Crystal & Symmetry & Case & expt. & Method & Remark & Result \\
\hline
Pd$_4$Ag$_3$Ga (100) surface & I4/mmm & 6.2 Å film & - & MACE-MPA-0 (machine-learned potential) & - & surface energy 1.0 J/m2 \\
Ba2LaRuO6 & P-1 & Ra substituting for La, 1 in 4 & - & HSE06 hybrid DFT & not the ground state; doubtful: the cell isn't fully relaxed & calculated widest band gap in the vicinity of the Fermi level 0.638 eV; calculated E$_{gap}$ (HOMO-LUMO) 0.261 eV; net spin magnetic moment per cell 11 μ_B; largest on-site spin moment 1.788 μ_B \\
BaMgAl$_2$Si (100) surface & Imm2 & 9.0 Å film & - & DFT (PBEsol) & - & average DOS within approximately ±0.2 eV of the Fermi level 0.306 states/eV per atom \\
Na$_2$TiTeO$_6$ & R$\bar{3}$ & - & - & HSE06 hybrid DFT & - & calculated widest band gap in the vicinity of the Fermi level 3.599 eV; calculated E$_{gap}$ (HOMO-LUMO) 3.599 eV \\
Ti$_4$Fe & I4/m & - & - & r2SCAN meta-GGA & - & enthalpy of formation -0.1 eV per atom \\
Cs$_2$InCrI$_3$Cl$_3$ & Fmm2 & - & - & HISS & - & net magnetic moment μ 0.3 μ_B/atom \\
wadsleyite-type Zn$_2$SiO$_4$ & - & Co at the Zn position ($\mathrm{Co_{Zn}}$) (site 2 of 3), 1 in 8 & undoped Zn2SiO4 (willemite, R-3): band gap = 5.4 eV & optB88-vdW & doubtful & calculated widest band gap in the vicinity of the Fermi level 0.697 eV \\
Y$_2$CuTe & - & (010) thin film, about 11 Å thick (on the ordered crystal's own axes) & - & PBEsol+SOC & - & work function φ 3.9 eV \\
ordered Sc$_2$Te$_{0.5}$Se$_{2.5}$ & C2 & - & - & SevenNet-l3i5+D3(BJ) (machine-learned potential) & - & bulk elastic modulus 68 GPa \\
LaIr2CoAl4 & R-3m & neutral Al vacancy (4-fold site), 32-atom cell & - & r2SCAN meta-GGA & - & average outward displacement of the defect's nearest neighbors -0.032 Å; maximum atomic displacement in the host lattice 0.148 Å \\
Sc$_5$As$_2$Se$_2$ & Cmce & Y at the Sc position ($\mathrm{Y_{Sc}}$) (next to 4 As and 2 Se), 1 in 20 & - & rev-vdW-DF2 & - & average DOS within approximately ±0.4 eV of the Fermi level 0.791 states/eV per atom \\
MgRh5Zn4 & P4/mmm & Al substituting for Zn (site 2 of 2), 1 in 16 & - & HSE06 hybrid DFT & doubtful: the average over energy may be far from the value at the Fermi level itself, and can even change the other way & average DOS within approximately ±0.4 eV of the Fermi level 0.347 states/eV per atom \\
HfPtAl & P-62c & Zr substituting for Hf, 1 in 12 & - & r2SCAN meta-GGA & - & average DOS within approximately ±0.4 eV of the Fermi level 0.367 states/eV per atom \\
ordered Mg$_{0.6}$Hg$_{0.4}$Se$_{0.1}$S$_{0.1}$Te$_{0.8}$ & Pm & - & - & TASK & - & average electron effective mass 0.13 m_e \\
Y$_5$Si$_3$ & I4/mcm & neutral Si monovacancy ($\mathrm{V_{Si}}$) (10-fold site), 32-atom cell & - & DFT (PBEsol) & doubtful: it relaxed to a cell whose proportions differ from the given one's by over 8% & average DOS within approximately ±0.4 eV of the Fermi level 1.141 states/eV per atom \\
CoCuSnBi & P3m1 & neutral Cu vacancy, 36-atom cell & - & EV93 & - & average DOS within approximately ±0.4 eV of the Fermi level 0.668 states/eV per atom \\
ordered In$_{0.5}$Ga$_{0.5}$P$_{0.75}$As$_{0.25}$ & - & (11$\bar{2}$0) thin film, about 10 Å thick (on the ordered crystal's own axes) & - & HSE06 hybrid DFT & - & VBM depth below vacuum 5.5 eV \\
CsCO & I4/mmm & - & - & HSE06 hybrid DFT & - & calculated bandgap energy 3.6 eV \\
Pd$_4$Ag (10$\bar{1}$1) surface & R$\bar{3}$m & 7.1 Å film & - & r2SCAN meta-GGA & - & surface energy 1.7 J/m2 \\
SrCuMnSe$_3$ (010) surface & P2$_1$/m & 3.9 Å film & - & HSE06 hybrid DFT & doubtful & electron affinity χ 5.0 eV \\
cubic BaZrO3 & Pm-3m & Cr substituting for Zr, 12.5% Cr & undoped BaZrO3 (Pm-3m): band gap = 4.93 eV (powder, diffuse reflectance) & HSE06 hybrid DFT & doubtful & calculated widest band gap in the vicinity of the Fermi level 2.069 eV \\
Ni$_5$Si & - & (010) thin film, about 11 Å thick, with Co for the outermost Ni & - & r2SCAN meta-GGA & - & average DOS within approximately ±0.2 eV of the Fermi level 0.751 states/eV per atom; near-E$_F$ spin polarization -50.69 %; largest on-site spin moment 1.852 μ_B \\
Hf$_3$S$_4$Se$_2$ & P31m & - & - & HSEsol & - & calculated bandgap energy 1.5 eV \\
Hf2Ir & I4/mmm & - & - & MACE-MPA-0 (machine-learned potential) & - & average volume per atom 19 Å³ per atom \\
CrGa$_2$Sb$_2$ (010) surface & Ibam & 11.7 Å film & - & DFT (PBEsol) & doubtful & near-E$_F$ spin polarization 45.59 % \\
TiW$_2$Mn & F$\bar{4}$3m & - & - & DFT (PBEsol) & without LO-TO splitting & highest optical phonon frequency at Γ 296 cm-1 \\
MnNi$_5$Sb & P4/mmm & neutral Sb monovacancy ($\mathrm{V_{Sb}}$), 28-atom cell & - & r2SCAN meta-GGA & - & average outward displacement of the defect's nearest neighbors -0.030 Å; maximum atomic displacement in the host lattice 0.038 Å \\
Zr8Ni3Au & C222 & - & - & OFR2 & - & average DOS within approximately ±0.4 eV of the Fermi level 1.200 states/eV per atom \\
Ba$_2$Zn$_4$Ga$_3$Si & P$\bar{4}$m2 & neutral Ga monovacancy ($\mathrm{V_{Ga}}$) (5-fold site), 30-atom cell, from the pure elements & - & DFT (PBEsol) & - & E$_{form}$ 1.6 eV \\
La$_2$Rh$_3$CuGa$_4$ & P$\bar{4}$m2 & In at the Ga position ($\mathrm{In_{Ga}}$) (site 2 of 3), 1 in 16 & - & HSE06 hybrid DFT & - & average DOS within approximately ±0.4 eV of the Fermi level 0.553 states/eV per atom \\
ScAu (110) surface & Pm$\bar{3}$m & 9.5 Å film & bulk ScAu (CsCl type, Pm-3m): band gap = 0 eV (a metal, no gap) & HSE06 hybrid DFT & - & calculated bandgap energy 0.0 eV \\
BaCrS$_3$ (10$\bar{1}$0) surface & P6$_3$/mmc & 17.1 Å film & - & r2SCAN meta-GGA & doubtful: it includes the strain energy of another functional's geometry & surface energy 0.3 J/m2 \\